{"compound": "N2 W1 Zr1", "space_group": "P-6m2, No. 187", "method": "PBEsol", "cell volume per atom [A^3/atom]": 13}
{"compound": "Si3Ge2Sn", "space_group": "P3m1", "method": "PBEsol", "cell volume per atom [A^3/atom]": 23}
{"compound": "Ag1 Co1 Cu1", "space_group": "P21/m, No. 11", "method": "MACE-MPA-0 (machine-learned potential)", "cell volume per atom [A^3/atom]": 14}
{"compound": "Nb4AsP3", "space_group": "Cm", "method": "PET-OMat-S (machine-learned potential)", "cell volume per atom [A^3/atom]": 17}
{"compound": "N3 O1 V4", "space_group": "Pm-3m, No. 221", "method": "PBEsol+U", "cell volume per atom [A^3/atom]": 9}
{"compound": "Cd1 K4 O6 Zn3", "space_group": "P1, No. 1", "method": "PBEsol", "cell volume per atom [A^3/atom]": 16}
{"compound": "Se4 Ta1 Te4 V1", "space_group": "P2, No. 3", "method": "PET-OMat-S (machine-learned potential)", "cell volume per atom [A^3/atom]": 26}
{"compound": "cubic SZO", "space_group": "Pm-3m, No. 221", "method": "rigid-ion Morse (force field)", "cell volume per atom [A^3/atom]": 14, "observed": "SrZrO3 (Pnma): volume 13.79 Å³/atom (diffraction)"}
{"compound": "Ga1 Li1 S1 Se1", "space_group": "Pmn21, No. 31", "method": "PBEsol", "cell volume per atom [A^3/atom]": 22}
{"compound": "Cd5 Pb1 S5 Te1", "space_group": "Cm, No. 8", "method": "PET-OMat-S+D3(BJ) (machine-learned potential)", "cell volume per atom [A^3/atom]": 27}
{"compound": "Li5 Mg1", "space_group": "P-6m2, No. 187", "method": "PET-OMAD-S (machine-learned potential)", "cell volume per atom [A^3/atom]": 21}
{"compound": "rocksalt barium sulfide", "method": "revPBE+D3", "cell volume per atom [A^3/atom]": 33, "observed": "volume 32.58 Å³/atom (diffraction)"}